Calculations on GaAl₅P₆ in Pmm2 with DFT (PBE) yield a volume per atom of 20.9 Å³ per atom.
With DFT (PBEsol), we obtain for bct Si in I4/mmm a volume per atom of 21.4 Å³ per atom. Experiment gives Si (Fd-3m) a volume of 20.02 Å³/atom (diffraction).
Calculations on Ga₅P₄As in R3m with DFT (PBE) yield a volume per atom of 21.4 Å³ per atom.
With DFT (PBEsol), we obtain for Cd₃F₂Cl₄ in I4/mmm a volume per atom of 26.8 Å³ per atom.